Calculated properties

Crystal & Space group & Case & observed & Method & Remark & Result \\
\hline
Ca2LaBiO6 & R-3, rhombohedral & (11-20)-oriented surface, 6.0 Å film & - & HISS+SOC & - & calculated direct band gap 3.723 eV \\
NaCd4P3 & R-3m & (11-20) surface, 8.6 Å film & - & PBEsol & - & calculated direct band gap 0.239 eV \\
Cu2SiTe3 & Imm2, orthorhombic & (100)-oriented surface, 4.2 Å film & - & PBEsol & - & calculated direct band gap 0.639 eV \\
ordered ReS0.5SeTe0.5 & P-1, triclinic & sheet, 1 layer & - & rev-vdW-DF2 & - & calculated direct band gap 1.408 eV \\
CsBr & - & (10-10) film, about 13 Å thick, with K for the outermost Cs & - & HSE06 & - & calculated direct band gap 5.080 eV \\
Bi2Se2Te & R3m, rhombohedral & sheet, 2 layers & bulk Bi2Se2Te (alloy, R-3m): band gap = 0.25 eV (ARPES at 10-80 K) & HSE06+D3 & - & calculated direct band gap 0.883 eV \\
CsBiSTe & R3m & (11-20) surface, 8.7 Å film & - & r²SCAN & - & calculated direct band gap 1.958 eV \\
AlAsSiS & P3m1, trigonal & sheet, 1 layer & - & GW (G0W0@HSE06) & - & calculated direct band gap 4.101 eV \\
Ag2CdGeSeTe3 & Cm & - & - & r²SCAN & doubtful: the gap is so narrow that the bands may be crossed or inverted & calculated direct band gap 0.172 eV \\
Fr3Bi & Fm-3m, cubic & (110)-oriented surface, 6.6 Å film & - & HSE06 & doubtful: the gap is so narrow that the bands may be crossed or inverted & calculated direct band gap 0.177 eV \\
ordered Sc0.5Al0.5N & P4/nmm, tetragonal & - & - & HSE06 & - & calculated direct band gap 1.288 eV \\
ordered Cd0.6Zn0.4Se0.4Te0.6 & Imm2, orthorhombic & (100)-oriented surface, 6.5 Å film & - & HSE06 & - & calculated direct band gap 2.075 eV \\
Cd2OS & Cmc21, orthorhombic & (110)-oriented surface, 10.5 Å film & - & HSE06 & doubtful: the cells may differ in a second way, such as a distortion that only some of them made, so their differences needn't come from the stated change & calculated direct band gap 1.738 eV \\
HfZrN2O & I4mm, tetragonal & - & - & HSE06 & - & calculated direct band gap 3.207 eV \\
AgTeI & C2/m, monoclinic & (010)-oriented surface, 4.2 Å film & - & HSE06 & - & calculated direct band gap 0.955 eV \\
Zr2Pt3Se10 & C2/m, monoclinic & - & - & HSE06+D3(BJ) & - & calculated direct band gap 1.090 eV; hole effective mass (harmonic mean over directions) 0.789 m_0 \\
BaCeN2 & P63/mmc, hexagonal & (11-20)-oriented surface, 9.1 Å film & - & HSE06 & - & calculated direct band gap 0.984 eV \\
K2CaSn2S4 & C2/m, monoclinic & (100)-oriented surface, 13.0 Å film & - & HSE06 & - & calculated direct band gap 1.790 eV \\
ordered Cd0.2Zn0.8S0.6Te0.4 & Imm2, orthorhombic & (010)-oriented surface, 8.1 Å film & - & HISS+SOC & - & calculated direct band gap 2.117 eV \\
NaC & Immm, orthorhombic & (010)-oriented surface, 10.8 Å film & - & LDA & - & calculated direct band gap 3.372 eV \\
MgZn2S2Se & Imm2, orthorhombic & (010)-oriented surface, 11.8 Å film & - & HSE06 & - & calculated direct band gap 3.257 eV \\
Cs2KRhF6 & Fm-3m, cubic & (110)-oriented surface, 6.4 Å film & - & HSE06 & - & calculated direct band gap 4.389 eV \\
YGaI4 & C2/m, monoclinic & sheet, 3 layers & - & HISS & - & calculated direct band gap 2.206 eV; hole effective mass (harmonic mean over directions) 0.491 m_0 \\
NaLuO2 & R-3m, rhombohedral & (11-20)-oriented surface, 9.9 Å film & - & HSE12 & - & calculated direct band gap 4.074 eV \\